Simulation summary

Compound & Space group & System & Functional & Remark & Result & experimental value \\
\hline
monoclinic Ag1 Au1 Ba1 Ge1 Sn1 & C2 & - & PET-OMAD-S (machine-learned potential) & without LO-TO splitting & maximum zone-center phonon frequency (no LO-TO splitting) 170 cm^-1 & - \\
cubic Ba2 Fe1 La1 O6 & Fm-3m & - & BLYP & not the ground state & volume per atom 15.7 Å3/atom & - \\
tetragonal Be1 Cl2 & I-42d & - & HSE12 & - & calculated smallest direct gap 8.300 eV & - \\
In2Al2GaP4As & Imm2 & - & PET-OMat-S+D3(BJ) (machine-learned potential) & - & polycrystalline longitudinal sound velocity 5.549 km/s; polycrystalline shear wave velocity 3.082 km/s; Debye temperature from elastic constants 361.3 K & - \\
orthorhombic ordered Ga0.75Al0.25P0.75As0.25 & Pmm2 & - & DFT-LDA & - & heat of formation -0.44 eV per atom & - \\
trigonal Ca1 P2 Zn2 & P-3m1 & - & DD-PBE0 & - & calculated smallest direct gap 1.649 eV & - \\
tetragonal In1 Ta8 & I4/mmm & - & PET-OMat-S (machine-learned potential) & - & K_0 168 GPa & - \\
trigonal Ge2 Pb1 Se1 Te2 & P3m1 & - & rVV10 & - & electron effective mass 0.21 m₀ & - \\
triclinic Br2 I4 In1 K2 Sc1 & P-1 & - & r²SCAN & - & harmonic average of the effective mass of holes over crystal directions 0.888 m₀ & - \\
HgBe7S5Se3 & P3m1 & - & r2SCAN0+SOC & - & calculated smallest direct gap 3.092 eV & - \\
tetragonal ordered AlP0.5As0.25Sb0.25 & I-4 & - & PET-OMat-S (machine-learned potential) & - & heat of formation -0.44 eV per atom & - \\
H6O2ICl & R3m & - & r2SCAN+rVV10 & - & calculated energy gap 5.13 eV & - \\
trigonal Cd5 Hg1 S2 Te4 & P3m1 & - & PET-OMat-S (machine-learned potential) & - & K_0 38 GPa & - \\
tetragonal As2 Ca1 Ni1 V1 & I-4m2 & - & r²SCAN & without LO-TO splitting & maximum zone-center phonon frequency (no LO-TO splitting) 324 cm^-1 & - \\
tetragonal O3 W1 & P-42_1m & -1.5% biaxial strain in the (100) plane & r²SCAN & - & volume per atom 13.7 Å3/atom & unstrained O3 W1 (P21/c): volume = 13.22 Å³/atom (diffraction) \\
1T-PtSe2 & P-3m1 & - & rVV10 & without LO-TO splitting & maximum zone-center phonon frequency (no LO-TO splitting) 206 cm^-1 & - \\